Simulation summary

When Y5S7 (C2/m) is calculated with r²SCAN+rVV10, the calculated density is 4.08 g/cm^3, the E_hull (compound itself excluded from the hull) is -4 meV/atom, the atomization energy per atom is 6.03 eV atom⁻¹ and the total density of states (TDOS) at EF is 0.12 per eV per atom. In the lab, it shows a density of 4.18 g/cm³ (X-ray). We ran DFT-r2SCAN on Ba2ZnO3 (No. 62) and found that its net magnetic moment μ is 0.00 Bohr magnetons per atom. We ran DFT-PBEsol on Hg4CdSe5 (No. 119) and found that its cell volume per atom is 28.7 Å³/atom. We ran DFT-r2SCAN on Y3GeO7 (No. 20) and found that its modulus of elasticity in shear is 85 GPa and its Young modulus is 218 GPa. When A15 V3Si (Pm-3n) is calculated with DFT-r2SCAN, the cell volume per atom is 12.8 Å³/atom. In experiments on it, the volume is 13.03 Å³/atom (diffraction). We ran r²SCANh on InTi7O16 (No. 71) and found that its calculated band gap is 0.00 eV. When the (11-26) facet of Ba3Lu4O9 (No. 146) is calculated with r²SCAN+rVV10, the E_surf is 1.36 J/m^2. When β-PrZnPO is calculated with DFT-HSE06 (remark: 4f levels left out), the calculated band gap is 1.98 eV. When K2ZrTe3 (P21/m) is calculated with DFT-r2SCAN, the calculated density is 4.31 g/cm^3, the E_hull (compound itself excluded from the hull) is -23 meV/atom and the atomization energy per atom is 3.59 eV atom⁻¹. We ran r²SCAN+rVV10 on neutral Va(Te) in InAlTe2 (No. 140) (Te-rich regime) and found that its formation energy E_f is 2.69 eV. We ran HSE06, as a correction to r²SCAN on the (001) facet of BaTeO3 (No. 11) and found that its electron affinity χ calculated with HSE06 is 1.87 eV and its HSE06 ionisation potential (IP) is 5.76 eV. When the (100) surface of Zn16Be16Te31S (Imm2) is calculated with DFT-r2SCAN, the E_surf is 0.45 J/m^2. When the (100) facet of MgAl2O4 spinel (No. 227) is calculated with DD-RSH-CAM, as a correction to r²SCAN+rVV10 (remark: a learned potential puts a cut that couldn't be used 0.15 J/m² lower), the DD-RSH-CAM ionization potential is 8.96 eV and the EA (DD-RSH-CAM) is -0.44 eV. We ran r²SCANh on BaMg28CdZn2O32 (No. 139) and found that its net magnetic moment μ is 0.00 Bohr magnetons per atom. When Bi2OSe2 (No. 129) is calculated with DFT-HSE06, the calculated band gap is 1.10 eV. When a dilute Zr solute in Ta5Mo4Fe (No. 123) is calculated with DFT-r2SCAN, the enthalpy of solution of Zr is 0.23 eV, the dissolution energy of zirconium at saturation is 0.63 eV and the ΔV_rel(Zr) is 3.2 Å³. When BeRu15C64O64 (No. 12) is calculated with r²SCAN+rVV10, the calculated density is 2.55 g/cm^3, the E_hull (compound itself excluded from the hull) is 285 meV/atom and the atomization energy per atom is 6.08 eV atom⁻¹. When MgZn15Si8O40 (No. 1) is calculated with DFT-r2SCAN, the cell volume per atom is 13.6 Å³/atom. When the (101) facet of CuMg2GaSe4 (No. 121) is calculated with DFT-r2SCAN, the E_surf is 0.54 J/m^2. When Ag4In (Pnma) is calculated with DFT-r2SCAN, the modulus of elasticity in shear is 20 GPa and the Young modulus is 56 GPa. We ran DFT-r2SCAN on Sn6SiO8 (F-43m) and found that its cell volume per atom is 18.5 Å³/atom. When Sn6SiO8 (P63mc) is measured, the volume is 18.77 Å³/atom (diffraction). We ran r²SCAN+U on CoSb2O4 (No. 135) and found that its bulk modulus K is 58 GPa. When Ba8Pt7HfTe8O48 (P312) is calculated with r²SCANh, the net magnetic moment μ is 0.00 Bohr magnetons per atom. We ran r²SCAN+rVV10 on SnHPO3 (No. 9) and found that its bulk modulus K is 22 GPa.